Computed values

HfZrMoIr (space group F-43m) by r2SCAN-L -> volume 17.8 A^3/atom
Gd1 K1 Te2 (space group R-3m, rhombohedral) by r²SCAN -> volume 36.3 A^3/atom [experiment: volume 35.66 Å³/atom (diffraction)]
Au8 Nb1 (space group I4/mmm, tetragonal) by r²SCAN -> volume 17.6 A^3/atom
Ta5 W4 Zn1 (space group P4/mmm, tetragonal) by SevenNet-l3i5 (machine-learned potential) -> volume 16.9 A^3/atom
Ir2 La5 (space group C2/c, monoclinic) by MACE-MPA-0 (machine-learned potential) -> volume 30.8 A^3/atom
Au2 In3 Pt1 Y3 (space group P-62m, hexagonal) by r²SCAN -> volume 22.4 A^3/atom
Nb2 Ni9 Ti2 Zr2 (space group P1, triclinic) by MACE-MPA-0 (machine-learned potential) -> volume 13.9 A^3/atom
C4 Cu4 N4 S3 Se1 (space group R3m, rhombohedral) by HSE -> volume 18.6 A^3/atom
Co1 Si2 Ta2 (space group C2/m, monoclinic) by GGA-PBEsol -> volume 13.8 A^3/atom
F8 Mg1 Sr1 Zn2 (space group Cmmm, orthorhombic) by HSE -> volume 13.2 A^3/atom
H4 Pd1 Rb2 (space group P4₂/mnm, tetragonal) by SevenNet-l3i5 (machine-learned potential) -> volume 21.7 A^3/atom [experiment: volume 20.60 Å³/atom (diffraction)]
Li1 Mg1 Rh2 Zn2 (space group P1, triclinic) by r²SCAN -> volume 13.8 A^3/atom
Mn3 Sc2 Zn4 (space group Fmmm, orthorhombic) by GGA-PBEsol -> volume 14.0 A^3/atom
Mo3 Pt1 S3 Se1 Te4 (space group R3m, rhombohedral) by GGA-PBEsol -> volume 21.9 A^3/atom
SmCrO4 (space group I41/amd) by MACE-MPA-0 (machine-learned potential) -> volume 14.4 A^3/atom [experiment: volume 13.92 Å³/atom (diffraction)]
Ca2 Cl2 F1 H1 (space group P-4m2, tetragonal) by r2SCAN+D3(BJ) -> volume 16.6 A^3/atom
V3FeN (space group Cmcm) by HSE -> volume 10.7 A^3/atom
F6 Ga1 Ni1 (space group R-3, rhombohedral) by PET-OMat-S (machine-learned potential) -> volume 12.0 A^3/atom
Ni5Cu2 (space group C2/m) by EAM (force field) -> volume 11.1 A^3/atom
In1 Ru1 Si1 Zr6 (space group P-6, hexagonal) by r2SCAN-L -> volume 20.9 A^3/atom
Co6 Ti7 (space group R-3m, rhombohedral) by MEAM (force field) -> volume 13.3 A^3/atom
H6 Mg2 Sr1 (space group P-31m, trigonal) by PET-OMat-S+D3(BJ) (machine-learned potential) -> volume 12.7 A^3/atom
antifluorite Rb2O (space group Fm-3m) by HSE -> volume 25.9 A^3/atom [experiment: volume 25.52 Å³/atom (diffraction)]
Be1 Hg3 Te4 (space group I-42m, tetragonal) by HSE -> volume 31.5 A^3/atom